DFT (PBEsol) run on Cl4MnNi, freestanding sheet finished: largest spin moment on one atom = 4.293 μB
DFT (PBE) run on VSeO4 (P21/c) finished: largest spin moment on one atom = 1.096 μB
DFT (r2SCAN) run on F3LiV (R3c) finished: largest spin moment on one atom = 2.711 μB
DFT (PBE) run on lithium manganese arsenate(100) surface (I-4), 5.0 Å film finished: largest spin moment on one atom = 4.403 μB
r²SCAN+rVV10 run on CdCl2-type nickel chloride, under -2% of biaxial strain in the (0001) plane finished: largest spin moment on one atom = 1.552 μB [measured: unstrained NiCl2 (R-3m): ordered moment = 2.11 μB (for Ni)]
DFT (LDA) run on R-manganese dioxide(100) surface, 4.5 Å film (remark: not the ground state) finished: largest spin moment on one atom = 2.283 μB
DFT (r2SCAN) run on Mn2V2O7 (C2/m) finished: largest spin moment on one atom = 3.830 μB [measured: Mn2V2O7 (alpha, triclinic, P-1): ordered moment = 5.19 μB (single crystal, for Mn, 4 K, single-crystal neutron diffraction refinement)]
DFT (r2SCAN) run on rutile (titanium dioxide), neutral oxygen vacancy (V_{O}), 24-atom cell finished: largest spin moment on one atom = 0.342 μB
DFT (PBE) run on GeHf2O6 (C222), nitrogen incorporated on the oxygen sublattice (N_{O}) (next to 2 Hf), 4.17% N (remark: doubtful) finished: largest spin moment on one atom = 0.526 μB
LAK run on C40 chromium disilicide(0001) surface, 4.2 Å film finished: largest spin moment on one atom = 2.174 μB
DFT (PBE) run on A-type lutetium oxide, lead incorporated on the lutetium sublattice (Pb_{Lu}), under -1.5% of biaxial strain in the (0001) plane, 1 in 12 finished: largest spin moment on one atom = 0.223 μB
PW91 run on LaSe, (001) film, about 9 Å thick, with Gd for the outermost La finished: largest spin moment on one atom = 6.751 μB
DFT (PBE) run on TiSiC2 (P3m1), P substituting for C (site 4 of 6), 1 in 18 finished: largest spin moment on one atom = 0.147 μB
DFT (PBEsol) run on Co2Cu2Ni (P3m1) finished: largest spin moment on one atom = 1.616 μB
r²SCAN+rVV10 run on O3-type sodium chromium disulfide(11-20) surface (R-3m), 7.1 Å film finished: largest spin moment on one atom = 2.840 μB
hybrid DFT (HSE06) run on chromium silicon telluride (R-3), freestanding sheet, 2 layers finished: largest spin moment on one atom = 3.391 μB
DFT (r2SCAN) run on lithium hexafluoroferrate (P-31m) finished: largest spin moment on one atom = 4.234 μB
DFT (PBEsol) run on Hf2O8TiV (P-1) finished: largest spin moment on one atom = 0.748 μB, energy of mixing from Ti3VO8 and Hf3VO8 in the C2/m structure = 4.420 meV/atom
r²SCAN+D4 run on Cu4InGa3O8 (C2/m), neutral Cu-on-Ga antisite (site 1 of 2), 32-atom cell finished: largest spin moment on one atom = 0.847 μB
hybrid DFT (HSE06) run on α-titanium trichloride (R-3) finished: largest spin moment on one atom = 0.913 μB
DFT (PBE) run on calcium cyanamide (R-3m), neutral carbon on the nitrogen site (C_{N}), 32-atom cell finished: largest spin moment on one atom = 0.262 μB
DFT (PBEsol) run on nickel tungstate (P2/c) (remark: not the ground state) finished: largest spin moment on one atom = 1.499 μB [measured: ordered moment = 2.25 μB (for Ni, by neutron diffraction, on a single crystal)]
DFT (PBEsol) run on Co2FeSi (Fm-3m), ruthenium incorporated on the iron sublattice (Ru_{Fe}), 1 in 8 finished: largest spin moment on one atom = 2.733 μB
DFT (PBEsol) run on vanadium dioxide(R), (100) surface, 4.5 Å film (remark: doubtful: differences from other cells or methods may come from unequal k-meshes, smearings or other settings) finished: largest spin moment on one atom = 0.757 μB